Simulation summary

At the DFT-HSE06 level, LiFeO3 in R-3 shows a calculated direct gap Eg,dir of 2.713 eV and a maximum local spin moment of 2.756 Bohr magnetons. According to HSE06@PBE, wurtzite CGe in P6_3mc, hexagonal ((0001) plane strained biaxially by -1.5%) has a calculated direct gap Eg,dir of 4.453 eV. According to mTASK, AlIrSrZr in F-43m, cubic has a calculated direct gap Eg,dir of 1.478 eV. At the RS-DDH level, CdTe2Zn in P-4m2, tetragonal shows a calculated direct gap Eg,dir of 1.567 eV. At the DFT-HSE06 level, C2H8CdN2O4Te2 in P2_1/c, monoclinic (pressure: 8 GPa) shows a calculated direct gap Eg,dir of 2.992 eV and a directionally averaged hole effective mass (harmonic mean) of 1.327 mₑ. According to sX-LDA, Li2Se3Sn2 in C2/m, monoclinic (remark: doubtful: the gap is so narrow that the bands may be crossed or inverted) has a calculated direct gap Eg,dir of 0.670 eV. At the HSEsol level, Cd3Hg2ZnTe6 in P3m1 shows a calculated direct gap Eg,dir of 0.749 eV. According to DFT-HSE06, In2S8Zn5 in I-4m2, tetragonal (-1.6% uniaxial deformation along [110]) has a calculated direct gap Eg,dir of 2.686 eV, a directionally averaged hole effective mass (harmonic mean) of 0.528 mₑ, an energy difference ΔE with respect to the unstrained lattice of 0.258 meV atom⁻¹ and an axial stress under uniaxial loading (tensile positive) of -0.671 GPa. In experiments on unstrained In2S8Zn5 (P3m1), the band gap is 2.88 eV (powder, diffuse reflectance). At the DFT-HSE06 level, BaCaS4Sr2 in Cmmm, orthorhombic ((001) plane strained biaxially by -1%) shows a calculated direct gap Eg,dir of 3.220 eV, a directionally averaged hole effective mass (harmonic mean) of 0.533 mₑ, an energy difference ΔE with respect to the unstrained lattice of 1.755 meV atom⁻¹ and a mean in-plane normal stress in the tension-positive convention of -1.068 GPa. At the DFT-HSE06 level, CdTe shows a calculated direct gap Eg,dir of 1.505 eV. Experiment gives it a band gap of 1.44 eV. According to MN15, As3SbSe6 in P2_1/m, monoclinic ([100] axis strained by +1.6%, remaining dimensions unchanged) has a calculated direct gap Eg,dir of 2.513 eV. According to HSEsol, Ca3NP2Y in Immm, orthorhombic has a calculated direct gap Eg,dir of 1.618 eV.